DFT results

## BaCaSnBi [Pmmm, #47]
PBEsol+D3(BJ) results
remark: doubtful: it includes the strain energy of another functional's geometry
formation energy: -0.7 eV per atom

## KMgSb [P4/nmm, #129]
r2SCAN results
volume: 32 Å³ per atom
lab value: volume = 31.65 Å³/atom (diffraction)

## NiGaO3 [P63/mmc, #194]
LDA results
net magnetic moment: 0.2 μB per atom

## Tl2VF6 [Fm-3m, #225]
PBEsol results
lattice constant a: 8.492 Å
density: 6.222 g/cm³
mean distance to the nearest neighbour: 2.106 Å
shortest distance from Tl to its first shell of neighbours: 3.015 Å
longest distance from Tl to its first shell of neighbours: 3.015 Å

## Ti2AlC [R-3m, #166]
r2SCAN results
formation energy: -0.8 eV per atom

## Mo3AsP2 [P-62c, #190]
SCAN+rVV10 results
formation energy: -0.5 eV per atom

## Y4CuZn2Al [R-3m, #166]
r2SCAN results
density: 5.342 g/cm³
mean distance to the nearest neighbour: 3.022 Å
lattice constant a: 5.027 Å
lattice constant c: 24.59 Å
mean distance from the Cu site to its 8 nearest neighbours: 3.031 Å

## K2H6SiO6 [R-3]
PBEsol results
mean electron effective mass: 0.43 electron masses

## ordered Mg0.5Hg0.5S [Cm, #8]
r2SCAN results
mean electron effective mass: 0.20 electron masses

## Si2N2O [Cmc21], +2.25% shear strain between [001] and [100]
PBEsol+D3(BJ) results
calculated smallest direct gap: 5.026 eV

## NbNiAl [F-43m]
MACE-MPA-0 (machine-learned potential) results
formation energy: -0.3 eV per atom

## Fe2Co [P-3m1, #164], biaxially strained by -1.5% in the (0001) plane
r2SCAN results
lowest optical phonon at the zone centre (negative if imaginary): 222.2 cm⁻¹

## Cu2ZnSiS2Se2 [Fmm2, #42]
LDA results
remark: without LO-TO splitting
highest zone-center phonon frequency: 461 cm⁻¹

## BaReF6 [R-3, #148]
DD-RSH-CAM results
largest spin moment on one atom: 1.925 μB

## Ta2GaC MAX phase [P63/mmc, #194], +2.4% axial strain along [1-100] at fixed cross-section
HSE06 results
calculated band gap: 0.0 eV

## CaAg3B [P-6m2]
r2SCAN results
density: 6.733 g/cm³
mean distance to the nearest neighbour: 2.530 Å
lattice constant a: 5.566 Å
lattice constant c: 3.443 Å
mean distance from the Ag site to its 2 nearest neighbours: 2.359 Å

## YAu3P [P4mm]
PBEsol results
elastic constant C33: 146.6 GPa
elastic constant C44: 21.69 GPa
Drude plasma energy (mean over directions): 4.481 eV
Drude plasma energy (in the basal plane): 4.241 eV
Drude plasma energy (along c): 4.927 eV
resistivity times mean free path, ρλ (mean over directions): 18.09 10⁻¹⁶ Ω m²

## HgMg5S3Se3 [P3m1, #156]
BEEF-vdW results
hole mass (harmonic mean over directions): 0.534 m_e

## LiCaN [P42/mmc]
LDA results
remark: doubtful: it includes the strain energy of another functional's geometry
formation energy: -0.9 eV per atom
lab value: LiCaN (Pnma): formation enthalpy = -217 kJ/mol (powder, high-temperature oxide melt drop solution calorimetry)

## CaAuAs [P63mc, #186]
LDA results
elastic constant C44: 34.14 GPa
Poisson's ratio (Hill average): 0.281
longitudinal speed of sound in a polycrystal: 3.789 km/s
transverse speed of sound in a polycrystal: 2.093 km/s
elastic Debye temperature: 252.1 K

## LiInSe2 [I-42d, #122], in the LiGaSe2 lattice
r2SCAN results
lowest optical phonon at the zone centre (negative if imaginary): 56.67 cm⁻¹
mean electronic relative permittivity: 5.514
long-wavelength refractive index (mean over directions): 2.348
birefringence (extraordinary less ordinary index): 0.013
lab value: LiInSe2 (Pna21): refractive index = 2.2977 (single crystal, at 1000 nm, least principal value, as-grown crystal, n_X)

## HgCd5S2Te4 [P3m1, #156]
PET-MAD-S 1.6 (machine-learned potential) results
bulk modulus: 43 GPa

## Ta2PdSb3 [P-4m2]
SCAN results
volume: 20 Å³ per atom

## KNaTiF6 [P312, #149], biaxially strained by +2% in the (10-10) plane
r2SCAN results
remark: without LO-TO splitting
highest zone-center phonon frequency: 592 cm⁻¹